DFT results

Crystal & Symmetry & System & Functional & Remark & net spin moment [μ_B/atom] & experiment \\
\hline
La3Cr2N6 & I4/mmm & spins alternating (100) planes & AM05 & - & 0.00 & - \\
monoclinic Fe$_{2}$Ni$_{2}$Pt$_{3}$ & C2/m, No. 12 & - & r²SCAN & - & 1.26 & - \\
monoclinic HfPtS$_{6}$V & Cm, No. 8 & - & HISS & - & 0.11 & - \\
trigonal FeINaO$_{6}$ & P312, No. 149 & under 5 GPa & LDA+U & - & 0.44 & - \\
tetragonal FeGa$_{2}$HfMn & I$\bar{4}$m2, No. 119 & - & r²SCAN & - & 0.99 & - \\
tetragonal Fe$_{3}$MnNi$_{12}$ & P4/mmm, No. 123 & uniaxially strained by +1% along [110], zero transverse strain & HSE & - & 1.47 & - \\
rhombohedral Cu$_{4}$Fe$_{3}$ & R3, No. 146 & +4.5% biaxial strain parallel to (10$\bar{1}$0), zero out-of-plane strain & HSE12 & doubtful: the cells may be in different spin or electronic states, so their differences needn't come from the stated change & 1.38 & - \\
trigonal Eu$_{2}$FH$_{3}$ & P$\bar{3}$m1, No. 164 & - & mTASK & - & 2.33 & - \\
hexagonal Fe$_{6}$MnPt & P$\bar{6}$m2, No. 187 & - & TM & - & 2.56 & - \\
tetragonal CrFe$_{5}$Pd$_{2}$ & I4/mmm, No. 139 & at the lattice parameters of CrFe$_{5}$Cu$_{2}$ & r²SCAN & doubtful & 1.32 & - \\
cubic CoPt$_{7}$ & Fm$\bar{3}$m, No. 225 & (001) in-plane biaxial strain of +1% & HISS & doubtful & 0.68 & - \\
L12 FePd3 & Pm-3m & - & DFT-LDA & - & 1.06 & saturation moment per atom 1.1 μB (magnetic induction) \\